First-principles data

[GGA-PBE] LiMnCrF6 in P2/c: formation energy = -2.59 eV/atom
[r²SCAN] Sc5Ga3 in Cmcm: volume = 20.5 Å³/atom
[r²SCAN] SrSO4·H2O in P32: electronic permittivity by r2SCAN = 2.51
[r²SCAN] TaHg in Pm-3m, no spin: density = 16.90 g/cm³, cohesive energy = 3.59 eV/atom, states at Fermi level = 0.97 per eV per atom
[PBEsol+DMFT at 600 K] MgFeO2 in C2/m, double counting: following, kelvin: 600: magnetic ions' share of the states at the poorer edge of that gap = 62 %
[r²SCAN] β-sodium gallate: density = 3.95 g/cm³, energy above competing phases = -118 meV/atom, cohesive energy = 4.46 eV/atom; vs experiment: density 3.91 g/cm³ (β-NaFeO2 type)
[GGA-PBE] BaMnF6 in R-3m: volume = 14.5 Å³/atom
[r²SCAN] ReAlGe in P4/mmm: net magnetic moment = 0.00 μB/atom
[r²SCAN] Ag2CoF5 in C2/c: computed least direct gap = 0.58 eV
[r²SCAN] Na3LiGe2O6 in C2/m: formation energy = -1.97 eV/atom
[GGA-PBE] CuCrP2S6 in Cc: volume = 22.9 Å³/atom; vs experiment: CuCrP2S6 (Pc): volume 19.53 Å³/atom (diffraction)
[DD-r²SCANH with spin-orbit coupling] K4Te2(CO3) in P-3m1: computed band gap = 2.85 eV
[r²SCAN] Li2C2O4 in P-1: formation energy = -1.71 eV/atom; vs experiment: Li2C2O4 (P21/c): formation enthalpy -1375 kJ/mol (powder, 298.15 K, solution calorimetry)
[HSE] TlBa2InS4 in Ama2: computed least direct gap = 2.93 eV
[r²SCAN] Tc(SeO3)2 in Pa-3: formation energy = -1.07 eV/atom
[HSEsol] AgBe2BSe4 in I-42m: net magnetic moment = 0.00 μB/atom